Simulation summary

DFT (r2SCAN) gives trigonal Ni2In3 (P-3m1) a net magnetization of 0.00 μ_B/atom. r²SCAN+rVV10 predicts that hexagonal CrV2Te3 (P63/mcm) has a net magnetization of 0.67 μ_B/atom. r²SCANh gives trigonal Ag2InGaO4 (P-3m1) a net magnetization of 0.00 μ_B/atom. DFT (r2SCAN) gives triclinic NaGdCd10O8S4 (P1) (remark: the magnetic order is undecided) a net magnetization of 0.29 μ_B/atom. DFT (r2SCAN) gives rhombohedral Ni3InGeS2 (R-3m) a net magnetization of 0.00 μ_B/atom. DFT (r2SCAN) predicts that orthorhombic Ti11N13 (Fmmm) has a net magnetization of 0.00 μ_B/atom. hybrid DFT (HSE06) gives MgCdZn3O5 (Pna21) a net magnetization of 0.00 μ_B/atom. DFT (r2SCAN) gives tetragonal Na2Ag5CuO8 (P-4m2) a net magnetization of 0.00 μ_B/atom. DFT (r2SCAN) predicts that rhombohedral silver chromium diselenide (R3m) (remark: the magnetic order is undecided) has a net magnetization of 0.75 μ_B/atom. Experimentally, it has a saturation moment per atom of 0.7 μB (hexagonal delafossite-type, polar R3m, single crystal, in a saturating field, pulsed-field magnetization). DFT (r2SCAN) gives tetragonal NaLiMg2Sb2O8 (I-4) a net magnetization of 0.00 μ_B/atom. r²SCANh gives trigonal Ag13In7Ga7IO28 (P3) a net magnetization of 0.00 μ_B/atom. DFT (r2SCAN) gives monoclinic Ti4WC4N (C2/m) a net magnetization of 0.00 μ_B/atom. DFT (r2SCAN) gives cubic LuNi (Pm-3m) a net magnetization of 0.00 μ_B/atom. r²SCAN+rVV10 predicts that orthorhombic Bi2ZnV2O9 (Cmc21) has a net magnetization of 0.00 μ_B/atom. DFT (r2SCAN) gives monoclinic MoRe7Al4 (Cm) a net magnetization of 0.00 μ_B/atom. r²SCAN+rVV10 predicts that CsPt6Te2 (P4/mmm) has a net magnetization of 0.00 μ_B/atom.